Calculated properties

At the r2SCAN meta-GGA level, KAuSe2 (P4/mbm) (-3% biaxial strain in the (100) plane, other dimensions held) shows a calculated Eg of 1.01 eV.

According to HSE12s+SOC, Cs2PtS2 (Immm) has a calculated Eg of 2.41 eV.

According to HSE06 hybrid DFT, Lu3GeSe2 (Immm) has a calculated Eg of 0.00 eV.

At the DFT (PBEsol) level, niobyl arsenate (P4/n) shows a calculated Eg of 3.07 eV.

At the TASK level, Cs2Cd2SnTe4 (C2/m) (-1% uniaxial strain along [100]) shows a calculated Eg of 1.52 eV.

At the HSE06 hybrid DFT level, carborundum (P3m1) (-1.5% uniaxial strain along [11-20]) shows a calculated Eg of 2.48 eV. When unstrained SiC (4H, P63mc) is measured, the band gap is 3.26 eV (indirect).

At the GW (G0W0 from r2SCAN) level, Mg2ZnO3 (P-6m2) (+1% biaxial strain in the (0001) plane) shows a calculated Eg of 3.98 eV.

At the PBEsol+D3 level, K5PS (P4/mmm) shows a calculated Eg of 0.76 eV.

At the WC level, ScHf5 (P-62m) shows a calculated Eg of 0.00 eV.

At the HSE06 hybrid DFT level, In2LuAlSe4S2 (P1) shows a calculated Eg of 1.66 eV.

According to HSE06+D3(BJ), As2SeSCl2 (Pm) has a calculated Eg of 1.53 eV.

At the GAM level, Ga6P2AsSb3 (P3m1) (+3.6% uniaxial strain along [0001]) shows a calculated Eg of 0.00 eV.

At the DD-r2SCANH level, manganese fluorotitanate (P-1) shows a calculated Eg of 5.35 eV.

According to GW (G0W0 from r2SCAN), BaSbO3 (R-3) (on the lattice of BaBiO3) has a calculated Eg of 1.68 eV. In experiments on unstrained BaSbO3 (breathing-distorted cubic perovskite, Fm-3m), the smallest direct gap is 2.54 eV (powder, 300 K, diffuse reflectance spectroscopy).

At the r2SCAN meta-GGA level, half-Heusler TaIrGe shows a calculated Eg of 1.17 eV. In the lab, TaIrGe (F-43m) shows a band gap of 1.64 eV (cubic half-Heusler (LiAlSi-type), ceramic, 300 K, UV-vis diffuse reflectance).

At the DFT (PBEsol) level, KRbAu2 (P4/mmm) shows a calculated Eg of 0.00 eV.